Computed values

V₂SrO₆ in No. 12, +1.6% biaxial strain in the (010) plane by DFT-PBEsol => cell volume per atom 13 Å³ per atom [measured: unstrained V2SrO6 (Pnma): volume 12.49 Å³/atom (diffraction)]
As2SSe2 in R-3m by HSE06+D3(BJ) => cell volume per atom 21 Å³ per atom